| Compound | Space group | Case | Theory | Average volume per atom [Å3/atom] | lab value |
|---|---|---|---|---|---|
| Ni | Fm-3m | - | SCAN | 10 | volume 10.94 Å³/atom (293 K, diffraction) |
| Zr2Ba2Ge3O12 | R-3 | - | PET-OMat-S (machine-learned potential) | 13 | - |
| body-centered cubic Au | - | - | SCAN | 17 | Au (Fm-3m): volume 16.96 Å³/atom (diffraction) |
| MgAgAs-type NiLuSb | - | - | AM05 | 20 | volume 20.04 Å³/atom (diffraction) |
| Si2CO6 | C2 | - | SevenNet-l3i5 (machine-learned potential) | 11 | - |
| Lu3Mn2CoSn6 | Cmmm | - | GGA-PBE | 21 | - |
| Zn4ZrN2As2 | P4/mmm | - | r²SCAN+SOC | 15 | - |
| In3AlPSb3 | R3m | - | PET-OMat-S+D3(BJ) (machine-learned potential) | 31 | - |
| InSc3N4 | Pm-3m | - | MACE-MPA-0 (machine-learned potential) | 12 | - |
| PtCoSi4 | P4/mmm | - | PET-OMat-S (machine-learned potential) | 14 | - |
| LiAlSn2P4 | I-4 | at 1.5 GPa | GGA-PBE | 23 | - |
| Te | Pm-3m | -2% uniaxial strain along [110] | PET-OMat-S (machine-learned potential) | 33 | unstrained Te (P3121): volume 33.99 Å³/atom (diffraction) |
| Co3PtGeSi3 | R3 | - | GGA-PBEsol | 12 | - |
| delta′-Ti2N | I41/amd | ε_biax = -0.8% in the (001) plane | GGA-PBE | 13 | unstrained Ti2N (I41/amd): volume 12.58 Å³/atom (diffraction) |
| ZnCdGeO4 | Pmma | - | MACE-MPA-0+D3(BJ) (machine-learned potential) | 12 | - |
| AlCu2Ru | R-3m | - | PET-OMat-S (machine-learned potential) | 13 | - |